DFT results

CaSnO3 (space group Cmcm), -1% uniaxial strain along [100] by PET-OMat-S+D3(BJ) (machine-learned potential) → average volume per atom 12.3 Å³/atom [experiment: unstrained CaSnO3 (Pm-3m): volume 10.97 Å³/atom (diffraction)]
BaLaTe2 (space group R-3m) by HSE → average volume per atom 37.8 Å³/atom
Zr3CoNi2Ga3 (space group P-62m) by PET-OMat-S (machine-learned potential) → average volume per atom 15.7 Å³/atom
K2BiO3F (space group I4mm) by r²SCAN → average volume per atom 16.7 Å³/atom
Si3C (space group Pmn21), -1% biaxial strain in the (100) plane by GFN1-xTB (tight binding) → average volume per atom 15.9 Å³/atom
V2MoTe6 (space group C2/m), -1.5% uniaxial strain along [010] by r²SCAN+D3(BJ) → average volume per atom 24.8 Å³/atom
La3GaO (space group Pm-3m) by mBEEF → average volume per atom 24.8 Å³/atom
PbGeSnSSe2 (space group Amm2) by r²SCAN → average volume per atom 26.5 Å³/atom